LDA+SOC run on BaPtF6 [R-3m] (remark: doubtful) finished: hole effective mass mh* harmonically averaged over directions = 8.548 m_e
WC+SOC run on Zn2AgMg [I4/mmm] finished: electronic DOS in a window of about ±0.2 eV centered on the Fermi energy = 0.260 states/eV per atom, mean carrier speed at the Fermi energy = 10.36 10⁵ m/s
rVV10 run on SAt [P-1], constrained to the SeAt lattice (remark: without LO-TO splitting) finished: highest Γ-point phonon frequency = 397 1/cm
DFT (PBEsol) run on TlMgCl3 [Pm-3m] finished: cell volume per atom = 24 Å3/atom
HSE06 hybrid DFT run on SnSc2Mg [P4/mmm] finished: elastic-constant Debye temperature TD = 364.9 K
SevenNet-l3i5 (machine-learned potential) run on LiTlI2 [Cmcm] finished: E_f = -1.0 eV/atom
MVS run on gamma′-gallium selenide, at a pressure of 3 GPa finished: computed direct band gap = 2.297 eV [experimental value: GaSe (phase not stated) at ambient pressure: smallest direct gap 2.13 eV (single crystal, 10 K, direct, at zone centre, n=1 exciton energy plus binding energy, excitonic reflection spectrum)]
DFT (PBEsol) run on Al3Cu2La [P6/mmm] finished: ρ(300 K) = 18 μΩ·cm
DFT (PBEsol) run on germanium arsenide [I4mm] finished: resistivity–mean free path product in the basal plane = 7.737 10⁻¹⁶ Ω m², c-axis resistivity scaling figure of merit (ρ0λ) = 49.32 10⁻¹⁶ Ω m²
HSE06 hybrid DFT run on ZnCoLa [P-6m2], constrained to the LaIrZn lattice (remark: doubtful: the cells may be in different spin or electronic states, so their differences needn't come from the stated change; without LO-TO splitting) finished: highest Γ-point phonon frequency = 208 1/cm
r2SCAN meta-GGA run on CoRhMo2 [Pmmm], uniaxial [001] strain of +2.4% finished: lowest optical-branch frequency at the BZ center (negative for an imaginary mode) = 136.8 1/cm
vdW-DF3-opt2 run on Al2Ga2P3Sb [Cmm2] finished: cell volume per atom = 23 Å3/atom
PBEsol+DMFT run on MoW2Ta2N5 [P3m1] finished: largest lasting magnetic moment of any d shell in the paramagnetic regime = 0.122 μB, largest instantaneous d-shell magnetic moment = 1.701 μB, quasiparticle mass enhancement = 1.045
TASK run on In2BP3 [I-4m2] finished: hole effective mass mh* harmonically averaged over directions = 0.216 m_e
HSE06 hybrid DFT run on InKFr2H2F4 [I4/mmm] finished: computed VBM–CBM gap = 6.3 eV
r2SCAN meta-GGA run on LaEuPd6Au4 [Immm] (remark: without LO-TO splitting) finished: highest Γ-point phonon frequency = 234 1/cm
MACE-MPA-0 (machine-learned potential) run on Nb2TaN3 [P4/mmm] finished: lowest optical-branch frequency at the BZ center (negative for an imaginary mode) = 45.41 1/cm
OFR2 run on Nb2Pd3 [Immm], +3% uniaxial strain along [010], other dimensions held finished: electronic DOS in a window of about ±0.2 eV centered on the Fermi energy = 0.758 states/eV per atom
DFT (PBEsol) run on Ag2BaSiSe4 [I-42m] finished: E_f = -0.8 eV/atom
DFT-LDA run on GeO2 [P-3m1] (remark: without LO-TO splitting) finished: highest Γ-point phonon frequency = 601 1/cm [experimental value: GeO2 (rutile-type, P42/mnm): highest zone-centre phonon 873 cm⁻¹ (300 K, micro-Raman spectroscopy)]
HISS+SOC run on VTa2B2 [P4/mbm], on the lattice of VMo2B2 finished: computed VBM–CBM gap = 0.0 eV
r2SCAN meta-GGA run on V2TiSiC4 [P3m1] finished: lowest optical-branch frequency at the BZ center (negative for an imaginary mode) = 103.8 1/cm
DFT (PBEsol) run on Hg2Mg2STe2Se [Amm2], on the lattice of Cd2Mg2STe2Se finished: lowest optical-branch frequency at the BZ center (negative for an imaginary mode) = 18.84 1/cm
SG4 run on Zn7S3SeTe3 [R3m] (remark: doubtful: it includes the strain energy of another functional's geometry) finished: E_f = -0.5 eV/atom
DFT-LDA run on AlIrZrMg [F-43m] (remark: without LO-TO splitting) finished: highest Γ-point phonon frequency = 339 1/cm
DFT-LDA run on SrAuO2 [R-3m] finished: electronic DOS in a window of about ±0.4 eV centered on the Fermi energy = 1.071 states/eV per atom
r2SCAN meta-GGA run on SnBa2S4 [Ama2] (remark: without LO-TO splitting) finished: highest Γ-point phonon frequency = 347 1/cm
HSE06 hybrid DFT run on AlMo4 [I4/m] finished: electronic DOS in a window of about ±0.2 eV centered on the Fermi energy = 0.425 states/eV per atom, GH = 126.5 GPa, E_Hill = 323.8 GPa, C11 = 412.2 GPa, C12 = 146.4 GPa, C13 = 166.6 GPa
DFT (PBEsol) run on Sc2AsSe [P6_3/mmc] (remark: without LO-TO splitting) finished: highest Γ-point phonon frequency = 285 1/cm
r2SCAN meta-GGA run on cubic zirconia (remark: without LO-TO splitting) finished: highest Γ-point phonon frequency = 574 1/cm [experimental value: ZrO2 (monoclinic, P21/c): highest zone-centre phonon 753 cm⁻¹ (powder, Raman spectroscopy)]
HSE06 hybrid DFT run on Ga3B2NSb4 [R3m] finished: electronic DOS in a window of about ±0.2 eV centered on the Fermi energy = 0.104 states/eV per atom
r2SCAN meta-GGA run on ordered PtSi0.25Ge0.75 [Cm] finished: ρ = 12.45 g/cm^3, nearest-neighbor distance averaged over all atoms = 2.425 angstrom, a = 13.13 angstrom, unit cell dimension b = 3.853 angstrom, unit-cell edge length c = 5.526 angstrom, interaxial angle β in the conventional cell = 101.6 deg